Simulation summary

We ran vdW-DF on Si2CGe [P3m1] and found that its density of states within about 0.4 eV of the Fermi energy is 0.227 states/eV per atom.
When beta-Ge3N4 (-3.6% biaxial strain in the (0001) plane, other dimensions held) is calculated with DFT (PBEsol), the static εr is 11.0. Experiment gives Ge3N4 (phase not stated) a static permittivity of 6.5 (film).
We ran PET-OMat-S (machine-learned potential) on Ta5C2N3 [R-3m] and found that its lowest optical phonon frequency at Γ (imaginary shown as negative) is 53.83 cm^-1.
When In4P2AsN [R3m] is calculated with SevenNet-l3i5 (machine-learned potential), the stiffness matrix element C44 is 25.26 GPa, the Poisson's ratio (Hill) is 0.303, the Vickers hardness (empirical model) is 4.157 GPa, the longitudinal sound speed in the polycrystalline material is 4.318 km/s, the S-wave velocity of the polycrystalline material is 2.295 km/s and the elastic Debye temperature θD is 263.9 K.
We ran WC on TiTaRuCo5 [Pmm2] (remark: doubtful: it includes the strain energy of another functional's geometry) and found that its formation energy is -0.26 eV atom⁻¹.
We ran DFT (r2SCAN) on R8 Si [R-3] and found that its atomic volume is 18.2 Å³ per atom. In experiments on Si (Fd-3m), the volume is 20.02 Å³/atom (diffraction).
When ordered Si0.375Ge0.625 [P3m1] is calculated with DFT (PBEsol), the ρ is 4.265 g cm⁻³, the average distance from each atom to its closest neighbor is 2.407 Å, the length of lattice vector a is 3.942 Å, the lattice constant c is 12.94 Å and the average distance from the Si site to its 4 nearest neighbors is 2.402 Å.
When orthorhombic Ba2SiO4 [Pnma] (-0.75% biaxial strain in the (010) plane) is calculated with PET-OMAD-S (machine-learned potential), the atomic volume is 15.6 Å³ per atom. In experiments on unstrained Ba2SiO4 (Pnma), the volume is 15.84 Å³/atom (diffraction).